double perovskite Ba$_{2}$CuOsO$_{6}$ (-1.5% biaxial strain parallel to (001)) was studied in DFT-PBEsol, where its out-of-plane strain ε$_{⊥}$ for the (001) orientation equals 3.150 %.
When CuBiW2O8 (P1) is measured, a = 6.074, b = 6.083, c = 5.006 Å (crystal structure determination, on the paper's own axes). triclinic CuBiW$_{2}$O$_{8}$ in #1 (at p = 10 GPa) was studied in DFT-PBEsol, where its a equals 4.854 Å, its b-axis lattice constant equals 6.391 Å, its lattice constant c equals 5.364 Å, its mass density equals 9.393 g cm⁻³, its average nearest-neighbor distance ⟨d$_{NN}$⟩ equals 1.899 Å and its shortest bond length from Bi to its first coordination sphere equals 2.262 Å.
triclinic AgAlClBr$_{3}$ in #1 was studied in DFT-r2SCAN, where its a equals 5.962 Å, its b-axis lattice constant equals 6.022 Å, its lattice constant c equals 6.766 Å, its mass density equals 3.556 g cm⁻³ and its average nearest-neighbor distance ⟨d$_{NN}$⟩ equals 2.316 Å.
Within SevenNet-0 (machine-learned potential), tetragonal BeMnTe$_{2}$ in #122 is found to have an E$_{f}$ of -0.2 eV atom⁻¹.
Within optB88-vdW, Cs2CrBr6 in Fm-3m (+3% uniaxial strain along [110]) is found to have an electronic DOS in a window of about ±0.2 eV centered on the Fermi energy of 1.217 states/eV per atom, a spin polarization near E$_{F}$ of 60.82 %, a maximum site-projected spin moment of 2.511 μ_B, an energy difference ΔE with respect to the unstrained lattice of 1.756 meV/atom and a σ (uniaxial, tension positive) of 0.570 GPa.
Sc5Sb4S in Immm (-0.8% uniaxial strain along [010]) was studied in DFT-r2SCAN, where its electronic DOS in a window of about ±0.2 eV centered on the Fermi energy equals 0.260 states/eV per atom, its energy difference ΔE with respect to the unstrained lattice equals 0.852 meV/atom and its σ (uniaxial, tension positive) equals -1.345 GPa.
hexagonal ScHfN in #187 (at p = 2.5 GPa) was studied in OFR2, where its electronic DOS in a window of about ±0.2 eV centered on the Fermi energy equals 0.364 states/eV per atom.
monoclinic Ni$_{2}$AgS$_{4}$ in #10 (at p = 6 GPa) was studied in mTASK, where its electronic DOS in a window of about ±0.4 eV centered on the Fermi energy equals 0.290 states/eV per atom.